- CdMnO2 in R3m: MACE-MPA-0 (machine-learned potential) (remark: not the ground state) minimum optical phonon frequency ω_min at the Γ point (imaginary modes negative) 66.01 cm^-1
- Li3Te4TaO12 in P1: PBE cell volume per atom 14.7 A^3/atom
- AgTaP₂ in R-3m, at 5 GPa: SevenNet-0 (machine-learned potential) cell volume per atom 17.1 A^3/atom
- Ga2InN3 in R3: GFN1-xTB (tight binding) cell volume per atom 14.2 A^3/atom
- TiVS₄ in P-3m1, on the lattice of TiSnS4: PBE maximum local spin moment 1.464 Bohr magnetons
- In3GaNAs3 in R3m: PBE formation enthalpy 0.08 eV atom⁻¹
- inverse perovskite Sc₃AlC: revPBE (remark: doubtful) average DOS within approximately ±0.2 eV of the Fermi level 0.196 states/eV per atom
- Cs₂PbCdBr₆ in P4/mmm: r2SCAN mass density 4.642 g/cc, mean nearest-neighbour (NN) spacing 3.037 Å, lattice constant a 5.794 Å, unit-cell parameter c 11.35 Å, average nearest-neighbor distance at the 6-coordinate Cd site 2.823 Å
- WMoS₄, freestanding sheet, +1% uniaxial strain in its plane, at right angles to a shortest lattice vector: GFN1-xTB (tight binding) (remark: without LO-TO splitting) ω_max(Γ) 431 cm^-1
- AgPb₄O₄Cl in P4/n, -2.25% biaxial strain in the (001) plane, other dimensions held: rev-vdW-DF2 calculated bandgap energy 2.13 eV
- nitratine (NaNO₃) in R-3c: PBE static k value 5.6; vs measured: static permittivity = 5.18 (polycrystal, solidified from the melt)
- TiCoAgAl in P4mm, -1.2% biaxial strain in the (001) plane: PBEsol minimum optical phonon frequency ω_min at the Γ point (imaginary modes negative) 102.1 cm^-1
- B1 BaTe: PET-MAD-S 1.6 (machine-learned potential) cell volume per atom 43.7 A^3/atom; vs measured: volume = 42.62 Å³/atom (diffraction)
- cubic perovskite CsHgCl₃, +1.5% uniaxial strain along [110]: PBEsol+D3 minimum optical phonon frequency ω_min at the Γ point (imaginary modes negative) 40.22 cm^-1
- Ag₂SnBr₆ in Fm-3m: LDA (remark: doubtful: the gap is so narrow that the bands may be crossed or inverted) calculated bandgap energy 0.09 eV
- Mn₃Co₃Sn₂ in Amm2, -2% biaxial strain in the (001) plane: PBEsol net magnetic moment μ 1.29 μ_B/atom
- WN in P6₃/mmc: PBE average DOS within approximately ±0.2 eV of the Fermi level 0.391 states/eV per atom, average band velocity magnitude at E_F 8.124 10⁵ m/s
- GaAs, at 4 GPa: GFN1-xTB (tight binding) cell volume per atom 22.6 A^3/atom; vs measured: GaAs (F-43m) at ambient pressure: volume = 22.59 Å³/atom (diffraction)
- PtPd2NiGe2 in P-4m2: MACE-MPA-0 (machine-learned potential) isotropic shear modulus μ (Hill approximation) 33.60 GPa, VRH Young's modulus 94.35 GPa, second-order elastic constant C11 184.5 GPa, second-order elastic constant C12 158.0 GPa, second-order elastic constant C13 132.5 GPa, second-order elastic constant C33 270.3 GPa
- LaSc₂LuO₆ in R3, on the lattice of LaSc2BiO6: PBEsol minimum optical phonon frequency ω_min at the Γ point (imaginary modes negative) 103.5 cm^-1
- PbO, sheet, +1% biaxial strain in its plane: PBE ionization energy 4.05 eV
- InGaAl₂O₆ in Cm, +1.5% biaxial strain in the (100) plane: PBEsol lattice constant a 12.26 Å, lattice parameter b 3.133 Å, unit-cell parameter c 5.931 Å, mass density 5.012 g/cc, mean nearest-neighbour (NN) spacing 1.839 Å, shortest Al–neighbor distance in the first coordination shell 1.760 Å
- WMoSe2Te2 in P3m1: revTPSS (remark: doubtful: it includes the strain energy of another functional's geometry) formation enthalpy -0.39 eV atom⁻¹
- L10 FePd: MACE-MPA-0 (machine-learned potential) minimum optical phonon frequency ω_min at the Γ point (imaginary modes negative) 157.8 cm^-1